DFT results

r2SCAN+D3(BJ) predicts that GeH3BCl5NSi (P21/m, no. 11) (at p = 3 GPa) has a calculated band gap of 5.03 eV.
HSEsol predicts that Co2NiIr2Al5 (P-1, no. 2) (C2/m site ordering) has a calculated band gap of 0.00 eV.
hybrid DFT (HSE06) gives TaRh3Co3Al (Amm2, no. 38) a calculated band gap of 0.00 eV.
r2SCAN+D3(BJ) predicts that C2H3AgClN (P21/m, no. 11) (at p = 3 GPa) has a calculated band gap of 3.23 eV.
HISS gives AlB4NP4 (R3m) (at 5 GPa) a calculated band gap of 0.00 eV.
hybrid DFT (HSE06) predicts that PbLaPSe (R3m, no. 160) has a calculated band gap of 1.23 eV.
Experiment gives ZnSe0.5Te0.5 (alloy, F-43m) a band gap of 2.3 eV. hybrid DFT (HSE06) gives ordered ZnSe0.5Te0.5 (P3m1, no. 156) a calculated band gap of 1.47 eV.
TASK gives Hf4N2O5 (I4cm, no. 108) a calculated band gap of 3.91 eV.
hybrid DFT (HSE06) predicts that AuCdGa2 (Cmcm) has a calculated band gap of 0.00 eV.
hybrid DFT (HSE06) gives Y3Co7Ni2 (R-3m, no. 166) a calculated band gap of 0.00 eV.
rev-vdW-DF2 gives In2Ga4Te5Se (Cm, no. 8) (-1.5% isotropic strain within the (010) plane) a calculated band gap of 0.48 eV.
Experimentally, In0.5Ga0.5Sb (alloy, F-43m) has a band gap of 0.43 eV. hybrid DFT (HSE06) gives ordered In0.5Ga0.5Sb (Cmmm, no. 65) a calculated band gap of 0.00 eV.
BEEF-vdW predicts that Au2SnBi (P3m1) has a calculated band gap of 0.00 eV.
GW (G0W0 from r2SCAN) gives Ag2CdGeS2Se2 (Fmm2, no. 42) a calculated band gap of 1.12 eV.
hybrid DFT (HSE06) gives CdGeIn2O5 (P3m1, no. 156) a calculated band gap of 1.00 eV.
Measurements on InAs0.50Sb0.50 (alloy, zinc blende, F-43m) find a band gap of 0.11 eV (film, 5 K, magneto-infrared transmission). hybrid DFT (HSE06) predicts that In2SbAs (P-6m2) (at 4 GPa) has a calculated band gap of 0.00 eV.
hybrid DFT (HSE06) gives Fe2CoMn3 (P2/m, no. 10) (-0.5% isotropic strain within the (010) plane) a calculated band gap of 0.00 eV.
When Si (Cmcm) is measured, the band gap is 1.29 eV (powder, optical absorption edge). B3PW91 gives open-framework Si (Si24) (Cmcm) a calculated band gap of 1.52 eV.
hybrid DFT (HSE06) gives NiCuAl2 (P4/mmm, no. 123) (under biaxial strain of +2% in the (001) plane, other dimensions fixed) a calculated band gap of 0.00 eV.
DFT (LDA) predicts that ScSb3Se4TeS (Pm) (at 1.5 GPa) (remark: doubtful: the gap is so narrow that the bands may be crossed or inverted) has a calculated band gap of 0.11 eV.
DFT (r2SCAN) gives TiWO5 (C2/c, no. 15) a calculated band gap of 2.45 eV.
hybrid DFT (HSE06) gives Fe2GaSi (P4/mmm, no. 123) a calculated band gap of 0.00 eV.
HSE12 predicts that WRh2Co (Ama2, no. 40) has a calculated band gap of 0.00 eV.
HSE06+D3 predicts that GaSCl (P3m1) has a calculated band gap of 3.89 eV.